Simulation summary

compound; space group; case; method; calculated E_gap [eV]; observed
3R-copper indium oxide; -; -; DFT (PBEsol); 0.41; -
Bi2O2Se (bismuth oxyselenide); #139; -; HSE06@PBE; 1.20; -
Hf2SiN4; #122; -; LAK; 2.21; -
Na2PbO2 (sodium plumbite); #15; -; HSE03; 2.56; -
Ta2HfW2C5; #12; -; WC; 0.00; -
KNa2Cl3; Immm; +3% uniaxial strain along [100]; LDA (VWN); 4.58; -
Cd4Hg2SSe5; #156; uniaxially strained by -0.5% along [0001]; DFT (r2SCAN); 0.27; -
W3MoO12; #123; (110) biaxial strain, ε = +2%; HSE06@PBE; 1.77; -
PtPdSi; F-43m; -3% uniaxial strain along [001]; rev-vdW-DF2; 0.00; -
Ti3P2Se3; #189; -; DFT (PBE); 0.00; -
GeS (germanium monosulfide); -; 2D form, constrained to the GeSe lattice; GLLB-SC; 2.99; -
Ni6GeSi; #123; (001) biaxial strain, ε = -2%; DFT (PBEsol); 0.00; -
ZrGeSi4N8; #6; (001) biaxial strain, ε = -1.2%; PBE0@PBE; 4.53; -
zinc-blende scandium nitride; -; -; PBE0; 4.36; ScN (Fm-3m): band gap 0.9 eV
Ge3Si; #156; -; hybrid DFT (HSE06); 0.67; -
Cu2GaScO4; #164; constrained to the Cu2GaAlO4 lattice; GW (G₀W₀@PBE); 2.66; -
WMoN; I41md; +1% uniaxial strain along [110]; LAK; 0.00; -
cubic lead titanate; #221; -; GW (G₀W₀@PBEsol); 3.08; -
Mg2SnZnO4; #107; -; DFT (PBEsol); 1.56; -
TiO2 (titanium dioxide); #152; under 5 GPa pressure; DFT (PBE); 3.55; TiO2 (anatase, I41/amd) at ambient pressure: band gap 3.26 eV
TlSe-type thallium indium ditelluride; -; -; DFT (r2SCAN); 0.92; band gap 0.86 eV (indirect)
MnAg2Sn; #225; -; DFT (LDA); 0.00; -
alpha-SnS; Pnma; -; LAK; 1.16; band gap 1.16 eV (orthorhombic (GeS-type, Pnma), single crystal, 20 K, x-polarised optical absorption)
HfWN2; #187; (0001) biaxial strain, ε = +4.5%; DFT (r2SCAN); 0.00; -